Computed values

- BaLaO2Cl [P4mm, tetragonal]: GGA-PBEsol (remark: doubtful: two programs disagree under PBEsol) hole mass (harmonic mean over directions) 4.942 m_e
- Ba2CaZn3O3S3 [R3, rhombohedral], under biaxial strain of -3% in the (0001) plane: MACE-MPA-0 (machine-learned potential) volume 20 Å³/atom
- CsRb2LaI6 [R3, rhombohedral]: GGA-PBEsol lowest optical phonon at the zone centre (negative if imaginary) 20.96 cm⁻¹, mean electronic relative permittivity 3.050, long-wavelength refractive index (mean over directions) 1.746, birefringence (extraordinary less ordinary index) 0.000
- Ge2SnS2Se4 [P3m1, trigonal]: r²SCAN+D3(BJ) (remark: without LO-TO splitting) highest zone-center phonon frequency 352 cm-1
- AlTiSiN [P63mc]: PBEsol+SOC (remark: doubtful: it includes the strain energy of another functional's geometry) formation energy -0.5 eV/atom
- GaAl2N3 [Imm2, orthorhombic], under biaxial strain of +1% in the (001) plane: HSE06 computed band gap 4.6 eV; vs expt.: GaAl2N3 (alloy, P63mc): band gap = 4.87 eV (film, optical transmittance and reflectance)
- Cs2SnBrCl3I2 [Fmm2, orthorhombic], under biaxial strain of +1% in the (100) plane: GGA-PBEsol computed band gap 0.9 eV
- Ni4Mg3In5 [P-43m], on the lattice of Pt4Mg3In5: PET-OMat-S (machine-learned potential) (remark: without LO-TO splitting) highest zone-center phonon frequency 185 cm-1
- W3MoS5Se3 [P3m1, trigonal], under uniaxial strain of +1.6% in the [11-20] direction, other dimensions fixed: B3LYP computed smallest direct gap 1.787 eV
- KClF2 [P6_3/mmc, hexagonal]: HSE06 volume 23 Å³/atom
- Cu2ZrP2 [P-3m1, trigonal], +4.5% [0001] uniaxial strain: r²SCAN (remark: without LO-TO splitting) highest zone-center phonon frequency 327 cm-1
- Cs2SrMnI5Br [I4mm, tetragonal]: r²SCAN formation energy -1.7 eV/atom